We ran PBE+D3 on Cd4SnSiO8 in P2/m (remark: doubtful) and found that its hole mass (harmonic mean over directions) is 4.481 m_e.

We ran PBE+D3 on a nanosheet of orthorhombic Sb$_2$S$_3$ in Pnma (2 layers) and found that its hole mass (harmonic mean over directions) is 0.918 m_e.

We ran DFT-LDA on ilmenite CdSnO$_3$ (remark: doubtful) and found that its hole mass (harmonic mean over directions) is 2.547 m_e.

When orthorhombic Rb$_2$TeBr$_3$Cl$_3$ in Fmm2 is calculated with GGA-PBE, the hole mass (harmonic mean over directions) is 1.151 m_e.

We ran rev-vdW-DF2 on a nanosheet of 2H-MoTe$_2$ (3 layers) (remark: doubtful) and found that its hole mass (harmonic mean over directions) is 1.685 m_e.

When a nanosheet of Sn$_2$Ge$_6$S$_3$Se$_5$ is calculated with GGA-PBEsol, the hole mass (harmonic mean over directions) is 0.367 m_e.

We ran GGA-PBEsol on monoclinic La$_5$YTa$_2$O$_{14}$ in C2/m and found that its hole mass (harmonic mean over directions) is 2.176 m_e.

We ran GGA-PBEsol on cubic Ca$_3$SnTe$_4$ in Pm$\bar{3}$m and found that its hole mass (harmonic mean over directions) is 0.052 m_e, its shear modulus (Hill average) is 23.99 GPa, its Young's modulus (Hill average) is 60.32 GPa, its highest zone-centre vibration of the computed cell is 169.2 cm⁻¹, its Poisson's ratio (Hill average) is 0.257 and its longitudinal speed of sound in a polycrystal is 3.853 km/s.

When monoclinic W$_3$S$_4$Se$_2$ in Cm is calculated with RPBE, the hole mass (harmonic mean over directions) is 0.673 m_e.

We ran GGA-PBE on monoclinic CsRbTl$_2$Bi$_4$O$_8$ in C2 (remark: doubtful) and found that its hole mass (harmonic mean over directions) is 2.019 m_e.

When monoclinic In$_2$AlGaO$_6$ in Cm is calculated with GGA-PBEsol (remark: doubtful), the hole mass (harmonic mean over directions) is 2.565 m_e.

When a nanosheet of 4H-CdI$_2$ (2 layers) is calculated with PBE+D3(BJ), the hole mass (harmonic mean over directions) is 0.642 m_e.

We ran GGA-PBEsol on monoclinic Li$_3$AlGa$_2$O$_6$ in C2/m and found that its hole mass (harmonic mean over directions) is 1.624 m_e and its energy of mixing from LiAlO2 and LiGaO2 in the R-3m structure is 7.114 meV/atom.

When orthorhombic MgZn$_4$S$_3$O$_2$ in Imm2 is calculated with r2SCAN+D3(BJ)-ATM, the hole mass (harmonic mean over directions) is 0.547 m_e and the energy of mixing from MgZn4O5 and MgZn4S5 in the Imm2 structure is 65.33 meV/atom.

When rhombohedral ScGaO$_3$ in R32 is calculated with DFT-LDA (remark: doubtful), the hole mass (harmonic mean over directions) is 1.337 m_e.

When trigonal InGaSe$_2$ in P$\bar{3}$m1 is calculated with PBEsol+D3(BJ), the hole mass (harmonic mean over directions) is 0.117 m_e.

When monoclinic In$_3$GaSe$_3$S in Pm is calculated with PBE+D3, the hole mass (harmonic mean over directions) is 0.158 m_e.

When MgZnSe2 in P63mc is calculated with AM05, the hole mass (harmonic mean over directions) is 0.351 m_e, the shear modulus (Hill average) is 19.04 GPa, the Young's modulus (Hill average) is 50.74 GPa, the elastic constant C11 is 76.77 GPa and the elastic constant C12 is 39.09 GPa.

When rhombohedral Cd$_2$In$_2$AlGaO$_8$ in R3m is calculated with GGA-PBEsol (remark: doubtful), the hole mass (harmonic mean over directions) is 1.527 m_e.

We ran GGA-PBEsol on trigonal Ba$_2$Sr$_3$Ta$_2$Nb$_2$O$_{15}$ in P3m1 and found that its hole mass (harmonic mean over directions) is 1.440 m_e, its shear modulus (Hill average) is 35.84 GPa, its Young's modulus (Hill average) is 98.46 GPa and its highest zone-centre vibration of the computed cell is 860.8 cm⁻¹.

When monoclinic Sn$_2$MoWO$_{10}$ in Pm is calculated with r²SCAN, the hole mass (harmonic mean over directions) is 4.756 m_e.

We ran PBE+D3(BJ) on AlIn2Ga2Sb5 in P1 (remark: doubtful: the gap is so narrow that the bands may be inverted) and found that its hole mass (harmonic mean over directions) is 0.043 m_e.

We ran GGA-PBE on monoclinic Sc$_3$InGa$_2$N$_6$ in C2 and found that its hole mass (harmonic mean over directions) is 0.469 m_e and its energy of mixing from ScInN2 and ScGaN2 in the C2 structure is 13.29 meV/atom.

We ran r²SCAN on rhombohedral In$_2$TeSe in R3m and found that its hole mass (harmonic mean over directions) is 0.111 m_e.

We ran PBE+D3(BJ) on a nanosheet of 3R-WS$_2$ in R3m (1 layer) and found that its hole mass (harmonic mean over directions) is 0.416 m_e.

When orthorhombic WMoO$_6$ in Cmm2 is calculated with GGA-PBEsol (remark: doubtful), the hole mass (harmonic mean over directions) is 1.702 m_e.

When cubic BaSrZrTiO$_6$ in F$\bar{4}$3m is calculated with WC, the hole mass (harmonic mean over directions) is 1.189 m_e.

We ran PBE+D3(BJ) on a sheet of In3Ga3Se5Te in Cm (2 layers) and found that its hole mass (harmonic mean over directions) is 3.176 m_e.

When a sheet of CaCdI4 in P2/m (2 layers) is calculated with PBE+D3(BJ) (remark: doubtful), the hole mass (harmonic mean over directions) is 0.827 m_e.

When monoclinic Ge$_5$SSe$_2$Te$_2$ in Cm is calculated with GLLB-SC, the hole mass (harmonic mean over directions) is 0.085 m_e.

We ran r²SCAN on rock-salt LiCl in Fm-3m and found that its hole mass (harmonic mean over directions) is 1.175 m_e, its shear modulus (Hill average) is 25.03 GPa, its Young's modulus (Hill average) is 61.07 GPa, its elastic constant C11 is 66.13 GPa, its elastic constant C12 is 21.45 GPa and its elastic constant C44 is 27.00 GPa. In experiments on it, the shear modulus is 19.26 GPa (rock salt, 295 K, Hill average of measured single-crystal constants, ultrasonic pulse), the Young's modulus is 47.97 GPa (NaCl structure, polycrystal, 298 K, Voigt-Reuss-Hill average of single-crystal constants, from single-crystal elastic constants), the C11 is 49.4 GPa (300 K), the C12 is 23.1 GPa (single crystal, 300 K) and the C44 is 25 GPa (cubic, 298 K).

We ran GGA-PBEsol on InGa2Al3As6 in P1 and found that its hole mass (harmonic mean over directions) is 0.125 m_e.